{"formula": "FeVO4", "sg": "Cmmm", "xc": "PBEsol", "volume per atom [Å^3/atom]": 9.1, "lab value": "FeVO4 (Cmcm): volume = 11.86 Å³/atom (diffraction)"}
{"formula": "ZnMgSe2", "sg": "P-4m2", "case": "-0.5% equibiaxial strain in (100)", "xc": "PET-MAD-S 1.6 (machine-learned potential)", "volume per atom [Å^3/atom]": 24.3}
{"formula": "Nb2S5", "sg": "C2/m", "xc": "MACE-MPA-0 (machine-learned potential)", "volume per atom [Å^3/atom]": 30.5}
{"formula": "PbSi3C2Ge2", "sg": "P3m1", "xc": "LDA", "volume per atom [Å^3/atom]": 15.9}
{"formula": "VCd2AsO7", "sg": "C2/m", "case": "ordered, space group C2/m, 0% unlike pairs", "xc": "SevenNet-0 (machine-learned potential)", "volume per atom [Å^3/atom]": 14.7}
{"formula": "Ge2Sb2S5", "sg": "Cm", "xc": "r2SCAN", "volume per atom [Å^3/atom]": 24.0}
{"formula": "antimony telluroiodide", "sg": "P2_1/c", "xc": "optB88-vdW", "volume per atom [Å^3/atom]": 38.7, "lab value": "SbTeI (C2/m): volume = 34.63 Å³/atom (diffraction)"}
{"formula": "RhTi", "sg": "P4/nmm", "xc": "PBEsol", "volume per atom [Å^3/atom]": 15.0, "lab value": "RhTi (P4/mmm): volume = 14.60 Å³/atom (diffraction)"}